According to r2SCAN, RbNpF5 in C2/c has a mean atomic volume of 24.4 Å³ per atom.

According to r2SCAN+rVV10, Cu(NH3)2CO3 in P21/c has a shear modulus of 14.1 GPa, a Young's modulus (Y) of 36.6 GPa, a Poisson's ratio of 0.30, a density ρ of 2.49 g/cm^3, a B of 29.6 GPa and a universal anisotropy index A^U of 0.62.

According to r2SCAN, RaAgF6 in R-3m has a magnetic moment per atom of 0.12 μ_B/atom.

According to r2SCAN, CsSrTaO4 in P21/m has a b-axis electron effective mass of 0.49 mₑ, an effective electron mass at 11° to the a* axis of 0.50 mₑ and an effective mass mn* for electrons 11° away from the c axis of 0.67 mₑ.

According to r2SCAN+rVV10 shifted to the HSE06 gap, RbIn2AcBr6 in R3 has an ordinary-ray index of refraction at a wavelength of 589 nm of 2.04 and a refractive index nc at 589 nm of 2.01.

According to r2SCAN+rVV10, C14H9Fe2O7PS2 in P-1 has a mean atomic volume of 12.2 Å³ per atom.

At the r2SCAN+rVV10 level, Cm2SiAt2 in P-3m1 shows a Cm-site μ_spin magnitude (incl. SO coupling) of 6.64 μ_B, a modulus of the Si atomic spin moment with SO coupling of 0.17 μ_B and a total spin magnetization with SOC of 13.71 μB per formula unit.

At the HSE06 level, SrThN2 in R-3m shows a theoretical minimum direct energy gap of 1.90 eV, a theoretical band gap in the presence of spin-orbit coupling of 1.57 eV and a theoretical lowest direct energy gap with spin–orbit effects of 1.57 eV.

At the r2SCAN level, La3BeTiS7 in P63 shows a Curie–Weiss temperature of -127 K.

According to r2SCAN, CaIrPdSn2 in P4/nmm has a spectral width of the hyperbolic regime of 0.00 eV and a mean ε2 over 800–2500 nm (interband only, no Drude term) of 41.

At the r2SCAN+U level, Na8Fe2O7 in P21/c shows a mean atomic volume of 13.3 Å³ per atom. Measurements on it find a volume of 13.60 Å³/atom (diffraction).

At the r2SCAN+U level, Fe7(PO4)6 in P-1 shows a ⟨q_Bader⟩(Fe) of 1.83 e, a ⟨q_Bader⟩(P) of 3.89 e and a ⟨q_Bader⟩(O) of -1.51 e.

At the r2SCAN+U level, FeV2O6 in P1 shows a CBM effective mass of 4.90 mₑ.

According to r2SCAN, strontium-intercalated graphite (SrC6) has a bare Drude plasma energy of 5.81 eV, a lowest bare plasma energy over all polarisations of 3.25 eV, a first (lowest) plasmon energy of 3.88 eV, a spectral width of the transmission window above the plasmon of 0.00 eV, a −ε1/ε2 at 633 nm of 5.5 and an αs (opaque sample) of 28 %.

At the HSE06 level, CsSmO2 in P63/mmc (remark: 4f levels left out) shows a theoretical band gap Eg of 4.23 eV.

At the r2SCAN level, Mg2NbN3 in Cmc21 shows a 11 component of the elastic stiffness tensor in Voigt notation of 226 GPa, a 12 component of the elastic stiffness tensor in Voigt notation of 96.5 GPa, a 13 component of the elastic stiffness tensor in Voigt notation of 97.1 GPa, a 22 component of the elastic stiffness tensor in Voigt notation of 226 GPa, a 23 component of the elastic stiffness tensor in Voigt notation of 112 GPa and a 33 component of the elastic stiffness tensor in Voigt notation of 122 GPa.